Within SevenNet-0+D3(BJ) (machine-learned potential), cubic perovskite sodium tantalate (-3% uniaxial strain along [001]) is found to have a strain energy of 16.00 meV atom⁻¹ and a stress along the uniaxial loading direction (positive for tension) of -14.36 GPa.

Within GGA-PBE, YGaN2 [No. 123] is found to have a cell volume per atom of 12.9 Å3/atom.

Within GGA-PBE, Na2CdSe2O6 [No. 166] is found to have a cell volume per atom of 15.5 Å3/atom.

Within GGA-PBEsol, Ag2InSn [No. 156] (-1.6% biaxial strain in the (0001) plane) is found to have an εzz (z normal to the (0001) plane) of 1.186 %.

ordered Si0.5Ge0.5 [No. 25] (-1.5% biaxial strain in the (001) plane) was studied in GGA-PBE, where its cell volume per atom equals 21.6 Å3/atom.

GeSi2 [I-4m2] was studied in GGA-PBEsol (remark: without LO-TO splitting), where its ω_max(Γ) equals 478 cm⁻¹.

Experimentally, TiO2 (P42/mnm) has a static permittivity of 114 (rutile, pigment). Within r²SCAN, rutile (titanium dioxide) is found to have an εs of 466.0.

A two-dimensional (2D) nanosheet of SnPtSe2S2 (+4.5% biaxial strain in its plane) was studied in GGA-PBEsol, where its strain energy equals 43.86 meV atom⁻¹ and its avg. in-plane σ2D (tension > 0) equals 3.707 N/m.

Within PET-OMat-S+D3(BJ) (machine-learned potential), Al6Se5S [Cm] is found to have a lowest q = 0 optical phonon frequency ν_opt (minus sign if imaginary) of 47.57 cm⁻¹.

Within GGA-PBE, HoTb2Co4Si4 [No. 71] is found to have an enthalpy of formation of -0.65 eV per atom.

Ru3PtNi3Ge4 [No. 156] was studied in MACE-MPA-0 (machine-learned potential), where its VRH shear modulus G equals 43.52 GPa, its modulus of elasticity (Hill average) equals 121.5 GPa, its C11 equals 285.3 GPa, its C12 equals 198.5 GPa, its C13 equals 147.4 GPa and its C33 equals 231.1 GPa.

ThCoGa4 [No. 63] (-4.5% uniaxial strain along [001]) was studied in r²SCAN (remark: doubtful: the k-mesh, or the interpolation on it, may be too coarse), where its electronic density of states near the Fermi level (within about 0.4 eV) equals 0.386 states/eV per atom.

ordered Sc0.25Al0.75N [No. 8] (+2% biaxial strain in the (100) plane, other dimensions held) was studied in vdW-DF2 (remark: doubtful), where its electron effective mass equals 0.34 m_0.

PtAg2Au3 [No. 99] was studied in EAM (force field), where its C44 equals 44.51 GPa.

WTa3Se2Te6 [No. 156] was studied in rev-vdW-DF2, where its enthalpy of formation equals -0.35 eV per atom.

MnFeP2S6 [No. 5] (+0.75% uniaxial strain along [010]) was studied in rev-vdW-DF2, where its cell volume per atom equals 19.1 Å3/atom.

NaZnAs [No. 129] was studied in PET-OMAD-S (machine-learned potential) (remark: without LO-TO splitting), where its ω_max(Γ) equals 223 cm⁻¹.

ordered Al0.75Ga0.25As [No. 215] (+4.5% biaxial strain in the (111) plane) was studied in PBEsol+D3(BJ) (remark: doubtful: it includes the strain energy of another functional's geometry), where its strain energy equals 80.74 meV atom⁻¹.

In3Ga2AlSb6 [No. 21] was studied in GGA-PBEsol (remark: without LO-TO splitting), where its ω_max(Γ) equals 296 cm⁻¹.

A sheet of GeSnSe4 (on the lattice of HfSnSe4) was studied in HSE06, where its computed direct band gap equals 1.165 eV.

Within SevenNet-0 (machine-learned potential), Sr2HfNbO6 [No. 123] is found to have a C44 of 54.37 GPa.

Zr3Si3N8 [No. 166] (+0.5% uniaxial strain along [11-20]) was studied in GGA-PBEsol, where its cell volume per atom equals 10.9 Å3/atom.

TaNbCN [No. 123] was studied in GGA-PBE (remark: without LO-TO splitting), where its ω_max(Γ) equals 545 cm⁻¹.

Within r2SCAN+rVV10, ordered GeS0.25Se0.75 [No. 9] is found to have an electron effective mass of 0.26 m_0.

Experiment gives CdO (rocksalt, Fm-3m) a highest zone-centre phonon of 262 cm⁻¹ (infrared measurements). Within GGA-PBE, CdO (cadmium oxide) [No. 216] (remark: without LO-TO splitting) is found to have an ω_max(Γ) of 312 cm⁻¹.

When Y2O3 (Ia-3) is measured, the density is 4.95 g/cm³. Y2O3 (yttrium oxide) [No. 60] was studied in GGA-PBEsol, where its D_calc equals 5.421 g/cm³, its average nearest-neighbor distance ⟨dNN⟩ equals 2.223 Å, its lattice parameter a equals 8.274 Å, its cell length b equals 5.730 Å, its unit-cell edge length c equals 5.837 Å and its average of the 6 shortest interatomic distances from the Y site equals 2.282 Å.

A sheet of CoNiBr4 (+1.5% biaxial strain in its plane) was studied in GGA-PBE, where its total magnetic moment per atom equals 0.83 μB per atom.

Within GGA-PBEsol, CdSbSnBr [No. 59] is found to have a lattice parameter a of 4.037 Å, a cell length b of 4.308 Å, a unit-cell edge length c of 12.59 Å, a D_calc of 6.566 g/cm³ and an average nearest-neighbor distance ⟨dNN⟩ of 3.028 Å.

Experiment gives Cr2TeO6 (P42/mnm) an ordered moment of 2.45 μB (for Cr, at 4.2 K, by neutron diffraction). inverse trirutile Cr2TeO6 was studied in HSE06 (remark: not the ground state), where its max. atomic spin moment ms equals 2.895 μB.

GaVO4 (gallium vanadate) [No. 65] was studied in LAK, where its electron effective mass equals 0.84 m_0.

Within GGA-PBE, ZrMoN2 [P-6m2] is found to have an electronic density of states near the Fermi level (within about 0.2 eV) of 0.507 states/eV per atom and a Fermi velocity averaged over the Fermi surface of 2.678 10⁵ m/s.

Measurements on Si3N4 (P63/m) at ambient pressure find a volume of 10.42 Å³/atom (diffraction). beta-silicon nitride (at 5 GPa) was studied in GFN1-xTB (tight binding), where its cell volume per atom equals 11.1 Å3/atom.